We ran HSE06 on V2WRe2 (space group R-3m) and found that its volume is 14 Å³/atom.
When AlSCl (space group R3m) (-0.8% [11-20] uniaxial strain) is calculated with r2SCAN+D3(BJ), the median energy of the optical transitions is 8.538 eV, the energy relative to the unstrained cell is 0.452 meV/atom and the uniaxial stress, positive in tension is -0.714 GPa.
We ran EV93 on Co4Cu5Ni (space group P2/m) and found that its density of states within about 0.2 eV of the Fermi level is 0.937 states/eV per atom, its spin polarisation near the Fermi level is -64.11 % and its largest spin moment on one atom is 1.771 μB.
When YNi7Al4 (space group Pm) is calculated with rMS-RPBEl, the density of states within about 0.4 eV of the Fermi level is 0.477 states/eV per atom.
When Zn4ScGaO7 (space group P63/mmc) is calculated with PBEsol, the lowest optical phonon at the zone centre (negative if imaginary) is 34.95 cm⁻¹.
We ran SOGGA on ilmenite-type zinc metasilicate (+1.2% [0001] uniaxial strain) and found that its energy relative to the unstrained cell is 1.006 meV/atom and its uniaxial stress, positive in tension is 3.294 GPa.
When Na2ZnMnCl6 (space group R3) is calculated with PBEsol+DMFT, the calculated band gap is 4.0 eV.
We ran BLYP on IrGe2 (space group Fm-3m) and found that its lowest optical phonon at the zone centre (negative if imaginary) is 135.5 cm⁻¹.
When MnRhZn6 (space group Fm-3m) is calculated with vdW-DF-C09, the density of states within about 0.2 eV of the Fermi level is 0.489 states/eV per atom, the spin polarisation near the Fermi level is -6.89 % and the largest spin moment on one atom is 2.611 μB.
When Cd2InSbO6 (space group R3) is calculated with PBEsol+D3(BJ), the hole mass (harmonic mean over directions) is 2.571 m_e.
We ran r²SCAN on SrMgSn2Se4 (space group Cmmm) (-1.5% equibiaxial strain in (100)) and found that its energy relative to the unstrained cell is 4.220 meV/atom and its mean in-plane stress, positive in tension is -1.683 GPa.
When ZnSc4As4S (space group R3m) is calculated with HSE06, the calculated smallest direct gap is 2.069 eV.
We ran LDA on Cs6OSe2 (space group P-3m1) (at a pressure of 1 GPa) and found that its volume is 33 Å³/atom.
We ran LDA on ZrNiAs (space group Cmcm) (biaxially strained by +1.6% in the (001) plane, cell otherwise fixed) and found that its calculated band gap is 0.0 eV.
We ran PET-OMat-S (machine-learned potential) on VRu2HfN4 (space group P3m1) and found that its energy of formation is -0.3 eV/atom.
When Sr2Lu2O5 (space group P4/mmm) is calculated with PBEsol, the calculated smallest direct gap is 2.180 eV.
When Mg3HgZn4Se8 (space group P3m1) (biaxially strained by -3% in the (0001) plane, cell otherwise fixed) is calculated with PBEsol, the energy relative to the unstrained cell is 18.95 meV/atom and the mean in-plane stress, positive in tension is -4.264 GPa.
We ran HSE06 on YScCO (space group R-3m) and found that its calculated smallest direct gap is 1.096 eV.
We ran PBEsol on TlRbLi2TeSe (space group Pm) and found that its shortest distance from Te to its first shell of neighbours is 2.765 Å and its longest distance from Te to its first shell of neighbours is 2.897 Å.
We ran optB88-vdW on V2OH2F2 (space group C2/c) (sheared by +3.6% between the [010] and [001] axes) and found that its net moment is 0.6 μB/atom.
When Pd7Ag (space group Fm-3m) is calculated with PET-OMAD-S (machine-learned potential), the shear modulus (Hill average) is 38.74 GPa, the Young's modulus (Hill average) is 108.7 GPa, the elastic constant C11 is 209.0 GPa, the elastic constant C12 is 174.8 GPa, the elastic constant C44 is 66.33 GPa and the Poisson's ratio (Hill average) is 0.403.
We ran r²SCAN on GaAlN2 (space group C2/m) and found that its shear modulus (Hill average) is 96.92 GPa, its Young's modulus (Hill average) is 241.3 GPa, its Poisson's ratio (Hill average) is 0.245, its longitudinal speed of sound in a polycrystal is 8.066 km/s and its transverse speed of sound in a polycrystal is 4.689 km/s.
When Ruddlesden-Popper strontium orthotitanate is calculated with GW (G0W0 from PBEsol), the calculated band gap is 3.9 eV. As measured, Sr2TiO4 (I4/mmm) has a band gap of 3.5 eV (powder, UV-Vis against BaSO4).
We ran HSE06 on Mn2CoGe (space group P4/mmm) (remark: doubtful: it relaxed to a cell whose proportions differ from the given one's by over 8%) and found that its elastic constant C13 is 53.01 GPa, its elastic constant C33 is 105.2 GPa, its elastic constant C44 is 79.82 GPa, its largest spin moment on one atom is 4.236 μB, its Poisson's ratio (Hill average) is 0.193 and its longitudinal speed of sound in a polycrystal is 4.819 km/s.